Simulation summary

MVS run on FeNbF6 (No. 225), +1% isotropic strain within the (001) plane finished: magnetic moment per atom = 0.38 μB per atom
HISS run on WPt2Ni (No. 139), at the lattice parameters of TaPt2Ni finished: magnetic moment per atom = 0.10 μB per atom
r2SCAN+SOC run on OsHBr6 (No. 12), at p = 8 GPa finished: magnetic moment per atom = 0.00 μB per atom
LDA run on TiMn2Ga (No. 225), +2.4% isotropic strain within the (001) plane finished: magnetic moment per atom = 0.72 μB per atom
LDA run on MoN2F4 (No. 2), +1.6% [100] uniaxial strain, lateral dimensions fixed finished: magnetic moment per atom = 0.29 μB per atom
r2SCAN+rVV10 run on CoNi5 (No. 123), +1.6% strain applied along the [110] axis finished: magnetic moment per atom = 0.93 μB per atom
AM05 run on Co4Al3Ge (No. 123) finished: magnetic moment per atom = 0.14 μB per atom
PBEsol+SOC run on Cr3Si (trichromium silicide) (No. 225), at the lattice parameters of Co3Si finished: magnetic moment per atom = 0.01 μB per atom
r2SCAN run on Ca2Pd2CoNiP4 (C222) finished: magnetic moment per atom = 0.15 μB per atom
r2SCAN run on Sr2MnO2F2 (No. 139), at the lattice parameters of Sr2CuO2F2 finished: magnetic moment per atom = 0.47 μB per atom
HSE06 run on ScNiF6 (No. 2), at the lattice parameters of ScPtF6 finished: magnetic moment per atom = 0.38 μB per atom
LDA run on CuNiH3 (No. 221), at the lattice parameters of LiNiH3 finished: magnetic moment per atom = 0.00 μB per atom
PBEsol run on Sr8Co3Ru (No. 221), at the lattice parameters of Sr8RuIr3 (remark: doubtful) finished: magnetic moment per atom = 0.14 μB per atom
r2SCAN+rVV10 run on Cu2CoSiSe2Te2 (No. 5) (remark: not the ground state) finished: magnetic moment per atom = 0.37 μB per atom
PBEsol run on Fe9AlZn2 (P-3m1) finished: magnetic moment per atom = 1.70 μB per atom
r2SCAN run on YbMn2Sb2 (P-3m1) finished: magnetic moment per atom = 0.00 μB per atom
MS-PBEl run on Heusler FeCo2Ge, +2.4% [110] uniaxial strain, lateral dimensions fixed finished: magnetic moment per atom = 1.50 μB per atom; vs experimental value: unstrained FeCo2Ge (Fm-3m): net moment = 1.44 μB/atom
r2SCAN+rVV10 run on B2 TiCo (No. 221), sheared by +2.25% between the [001] and [110] axes finished: magnetic moment per atom = 0.43 μB per atom
PBEsol+SOC run on ErFe2Si2 (No. 139), +2% isotropic strain within the (001) plane finished: magnetic moment per atom = 0.57 μB per atom
r2SCAN+D3(BJ) run on Mo2VC (P63/mmc) finished: magnetic moment per atom = 0.20 μB per atom
r2SCAN run on Ta2VMnCo2 (C2/m) (remark: doubtful) finished: magnetic moment per atom = 0.53 μB per atom
mTASK run on Mg3Mn2HgSe6 (No. 156), at the lattice parameters of Mg3Mn2HgS6 finished: magnetic moment per atom = 0.83 μB per atom
PBEsol run on Co2AgAl (P3m1), -1% uniaxial strain along [1-100] finished: magnetic moment per atom = 0.78 μB per atom
HSEsol run on hexagonal MnCoGe (No. 194) finished: magnetic moment per atom = 1.54 μB per atom; vs experimental value: saturation moment per atom = 0.92 μB (Ni2In type)
r2SCAN+rVV10 run on CaRhCoP2 (No. 119), sheared by +1.5% between the [110] and [001] axes finished: magnetic moment per atom = 0.24 μB per atom
r2SCAN+rVV10 run on MoFe2ScN (P4/mmm), on the lattice of MoFe2GaN finished: magnetic moment per atom = 0.82 μB per atom
TASK run on NiTa2O6 (C2/m) finished: magnetic moment per atom = 0.22 μB per atom
MS2 run on CuTiF6 (copper(II) hexafluorotitanate) (No. 225) finished: magnetic moment per atom = 0.12 μB per atom
mBEEF run on Cu2CrAlO4 (No. 12) finished: magnetic moment per atom = 0.00 μB per atom
TASK run on NiGa2O4 (nickel gallium oxide) (No. 164) finished: magnetic moment per atom = 0.29 μB per atom
PBEsol run on L12 Pt3Ni (Pm-3m) finished: magnetic moment per atom = 0.25 μB per atom
PBEsol+U run on AgMn2InTe4 (No. 121) finished: magnetic moment per atom = 0.00 μB per atom